orthorhombic MgZr2TiBi2 (100) surface (space group #71), 4.2 Å thick layer by GGA-PBE → γ_surf 0.94 J m⁻²
monoclinic WTiMo2Te8 (space group #6) by vdW-DF2 (remark: doubtful: it includes the strain energy of another functional's geometry) → ΔHf 0.08 eV/atom
monoclinic ordered GaTe0.5Se0.5 (space group #8), two-dimensional crystal, 2-layer stack by PBE+D3(BJ) → computed electronic band gap 1.40 eV; vs experiment: GaTe0.5Se0.5 (alloy, monoclinic, C2/m): band gap 1.8 eV (nanostructure, photoluminescence)
W2CrMoO12 (space group Pmm2) by WC → ΔHf -2.00 eV/atom
magnesium metasilicate ilmenite (11-20) surface, 7.1 Å thick layer by HSE06@PBE → computed minimum vertical band gap 5.429 eV; vs experiment: bulk MgSiO3 (enstatite, Pbca): band gap 8.8 eV (300 K, normal-incidence specular reflectance)
tetragonal CsAg4Se3 (space group #123), Br_Se (4-fold site), site fraction 1/12 by SevenNet-0 (machine-learned potential) → substitution energy E_sub -1.24 eV
cubic ZnN2O6 (space group #205), Au_Zn, site fraction 1/4 by RPBE (remark: doubtful: it includes the strain energy of another functional's geometry) → substitution energy E_sub 4.13 eV
Cd2Hg2SeTe3 (space group P3m1) by GGA-PBEsol (remark: doubtful) → VRH shear modulus G 12.10 GPa, VRH Young's modulus 33.14 GPa, second-order elastic constant C11 58.34 GPa, second-order elastic constant C12 38.78 GPa, second-order elastic constant C13 28.77 GPa, second-order elastic constant C33 72.64 GPa